Cu2TlTe2 [I4/mmm] by DFT (LDA) (remark: doubtful: it includes the strain energy of another functional's geometry) => E_form -0.10 eV/atom; vs measured: formation enthalpy = -94.3 kJ/mol, or -0.195 eV/atom (298 K, EMF)
K2WBrCl5 [I4mm] by DFT-PBEsol (remark: doubtful: it includes the strain energy of another functional's geometry) => E_form -1.33 eV/atom
ordered AlP₀.₇₅As₀.₂₅ [R3m, #160] by PBE+D3 (remark: doubtful: it includes the strain energy of another functional's geometry) => E_form -0.62 eV/atom
CoFe [P-6m2, #187] by DFT (r2SCAN) (remark: doubtful) => E_form 0.58 eV/atom
SnSi7C4Ge4 [P3m1] by DFT (r2SCAN) (remark: doubtful: it includes the strain energy of another functional's geometry) => E_form 0.36 eV/atom
BiSbS₃ [R3m, #160] by PBE+D3(BJ) => E_form -0.41 eV/atom
IrO2 [P42/mnm] by DFT (LDA) (remark: doubtful: it includes the strain energy of another functional's geometry) => E_form -1.14 eV/atom; vs measured: formation enthalpy = -58 kcal/mol (298 K)
FeCoPt2 [Cmmm] by DFT (LDA) (remark: doubtful: it includes the strain energy of another functional's geometry) => E_form -0.08 eV/atom
Al₂HfMoO₈ [Cm, #8] by DFT (r2SCAN) => E_form -3.00 eV/atom
MgCd₂O₃ [Cm, #8] by DFT (LDA) => E_form -1.78 eV/atom
Cs₄BiNbBr₃Cl₉ [Cm, #8] by MACE-MPA-0 (machine-learned potential) (remark: doubtful: it relaxed to a cell whose proportions differ from the given one's by over 8%) => E_form -1.65 eV/atom
matlockite (PbFCl) [P4/nmm, #129] by DFT-PBEsol => E_form -1.81 eV/atom; vs measured: formation enthalpy = -534.7 kJ/mol, or -1.847 eV/atom (298 K)
MnP-type PtGe by SevenNet-0 (machine-learned potential) => E_form -0.49 eV/atom; vs measured: formation enthalpy = -90.79 kJ/mol (direct synthesis calorimetry)
CdI2-type FeBr₂ by rVV10 => E_form -0.67 eV/atom; vs measured: formation enthalpy = -57.15 kcal/mol (298 K)
Sc2BiO4Cl [P4/mmm] by MS2 (remark: doubtful: it includes the strain energy of another functional's geometry) => E_form -2.53 eV/atom
Re₂AlB₂ [Cmmm, #65] by DFT (LDA) => E_form -0.23 eV/atom
LiBiHf₂O₆ [R3, #146] by LAK (remark: doubtful: it includes the strain energy of another functional's geometry) => E_form -2.99 eV/atom
Ta₂WCN₂ [Amm2, #38] by MACE-MPA-0 (machine-learned potential) => E_form -0.59 eV/atom
ordered Hf₀.₂₅Zr₀.₅Ti₀.₂₅Se₂ [P2/m, #10] by DFT (LDA) (remark: doubtful: it includes the strain energy of another functional's geometry) => E_form -1.33 eV/atom
HfZrSn₃S₅Se₅ [P3m1, #156] by PET-OMat-S+D3(BJ) (machine-learned potential) => E_form -0.89 eV/atom
Zr2S2SeTe [Pm] by PET-MAD-S 1.6 (machine-learned potential) (remark: doubtful: it includes the strain energy of another functional's geometry) => E_form -1.56 eV/atom
TiSn₂SiO₈ [P3m1, #156] by MS2 (remark: doubtful: it includes the strain energy of another functional's geometry) => E_form -2.03 eV/atom
HfSn₂Te₄SSe, freestanding sheet by PET-OMat-S (machine-learned potential) => E_form -0.47 eV/atom
K₂PbP₃ [R-3m, #166] by DFT (LDA) => E_form -0.10 eV/atom
ZrSnHf₂Si₂O₁₂ [C2, #5] by DFT-PBEsol => E_form -2.73 eV/atom
ordered PtSSe₀.₅Te₀.₅ [P3m1, #156], freestanding sheet, 1 layer by DFT-PBE (remark: doubtful: it includes the strain energy of another functional's geometry) => E_form -0.31 eV/atom
ordered Zr₁.₅Ti₁.₅VC₂N₂ [P2/m, #10] by revTPSS (remark: doubtful: it includes the strain energy of another functional's geometry) => E_form -1.27 eV/atom
Tl₂WCl₆ [Fm-3m, #225] by PET-OMAD-S (machine-learned potential) => E_form -0.91 eV/atom
CdMg3SeTeS2 [Pmm2] by PET-MAD-S 1.6 (machine-learned potential) => E_form -1.26 eV/atom
CaPbTe2 [R-3m] by DFT-PBEsol => E_form -0.99 eV/atom
FeB-type TiSi by DFT-PBE => E_form -0.77 eV/atom; vs measured: formation enthalpy = -39.2 kcal/mol (orthorhombic)
rock-salt HfC [Fm-3m, #225] by rev-vdW-DF2 (remark: doubtful: it includes the strain energy of another functional's geometry) => E_form -1.07 eV/atom; vs measured: formation enthalpy = -209.7 kJ/mol (fcc)